PBE+D3(BJ) gives CdZnSSe (P3m1) (on the lattice of HgZnSSe) (remark: without LO-TO splitting) a top optical phonon of 294 cm⁻¹. MACE-MPA-0 (machine-learned potential) gives In4GaP5 (R3m) (remark: without LO-TO splitting) a top optical phonon of 337 cm⁻¹. In the lab, InNaS2 (rhombohedral layered, R-3m) shows a highest zone-centre phonon of 293 cm⁻¹ (film, 300 K, Raman). MACE-MPA-0 (machine-learned potential) predicts that InNaS2 (R-3m) (remark: without LO-TO splitting) has a top optical phonon of 270 cm⁻¹. PBEsol gives L12 InPt3 (Pm-3m) (remark: without LO-TO splitting) a top optical phonon of 187 cm⁻¹. PBEsol gives BaFCl (P4/nmm) (remark: without LO-TO splitting) a top optical phonon of 283 cm⁻¹. PBEsol predicts that NaCsH2O2 (Pm) (remark: without LO-TO splitting) has a top optical phonon of 3730 cm⁻¹. PET-OMat-S (machine-learned potential) gives HgZnSTe (P3m1) (remark: without LO-TO splitting) a top optical phonon of 271 cm⁻¹. PET-OMAD-S (machine-learned potential) gives a sheet of BiSbTe3 (remark: without LO-TO splitting) a top optical phonon of 171 cm⁻¹.